[RPBE+D3] Bi2Te3, sheet, +1% uniaxial strain along a shortest lattice vector: computed bandgap = 1.02 eV
[GGA-PBE] SnGe3SSe3 in Pmm2, +1.5% uniaxial strain along [001]: computed bandgap = 0.00 eV
[HSE06@PBE] WSeS in #187, +1.2% biaxial strain parallel to (0001): computed bandgap = 0.97 eV; vs experiment: WSeS (P3m1): optical gap 1.84 eV (film, 1 layer, photoluminescence band centre)
[WC] ordered Al0.5Ga0.5N in #166: computed bandgap = 2.08 eV
[GGA-PBE] WMo3Te8 in Imm2, +0.5% uniaxial strain along [100] (remark: doubtful: the k-points may have missed a band edge, or a crossing of bands): computed bandgap = 0.73 eV
[GGA-PBEsol] ZrCo6Ge3Si3 in #187, +1.6% axial strain in the [1-100] direction: computed bandgap = 0.00 eV
[SCAN] ordered Ga0.5Al1.5O3 in #146: computed bandgap = 5.28 eV; vs experiment: Ga0.5Al1.5O3 (alloy, R-3c): band gap 7.88 eV (film, XPS energy-loss onset)
[HSE06@PBE] Sn2SO, sheet: computed bandgap = 2.01 eV
[GGA-PBE] ordered Na0.5Li0.5NbO3 in #146: computed bandgap = 3.23 eV
[r²SCAN] chlorargyrite (AgCl), -1.5% axial strain in the [001] direction: computed bandgap = 1.41 eV; vs experiment: unstrained AgCl (Fm-3m): band gap 3.25 eV (0 K, indirect)
[GGA-PBE] Bi5SbS9, sheet, +1% equibiaxial in-plane strain: computed bandgap = 0.81 eV
[GW (G0W0@PBE)] ordered AlP0.5Sb0.5 in #160: computed bandgap = 1.16 eV
[rSCAN] CdHgPBr in #25: computed bandgap = 1.15 eV
[HSE06@PBE] orthorhombic SiS2: computed bandgap = 3.71 eV
[HSE06@PBE] h-BN, -1% biaxial strain parallel to (0001): computed bandgap = 4.92 eV; vs experiment: unstrained BN (hexagonal, P63/mmc): band gap 5.9 eV
[HSE] rhombohedral BaTiO3, -3% biaxial strain parallel to (0001): computed bandgap = 3.81 eV; vs experiment: BaTiO3 (perovskite): band gap 3.2 eV (approximate, undoped)
[GFN1-xTB (tight binding)] 19H-SiC in #156, +2.4% biaxial (0001) strain at constant perpendicular cell length: computed bandgap = 2.26 eV; vs experiment: unstrained SiC (α (hexagonal), P63mc): band gap 2.9 eV
[DFT-LDA] NaBaTiBiO6 in #216: computed bandgap = 0.99 eV
[HSE] rhombohedral perovskite LaAlO3, lattice parameters set to DyAlO3 values: computed bandgap = 5.41 eV; vs experiment: unstrained LaAlO3 (R-3c): band gap 5.6 eV (single crystal, optical measurement)
[GGA-PBE] Pb3Sn in #12: computed bandgap = 0.00 eV
[HSE06@PBE] ordered AlP0.75Sb0.25 in #8: computed bandgap = 1.34 eV
[GGA-PBE] K3NbO8 in #121: computed bandgap = 2.82 eV
[r2SCAN0] ordered BaZr0.5Ti0.5O3 in #225, pressurized to 20 GPa: computed bandgap = 5.20 eV; vs experiment: BaZr0.5Ti0.5O3 (alloy, Pm-3m) at ambient pressure: band gap 3.3 eV (diffuse reflectance)
[GW (G0W0@PBE)] NaLiC2 in Imm2, +3% biaxial strain in the (010) plane: computed bandgap = 5.65 eV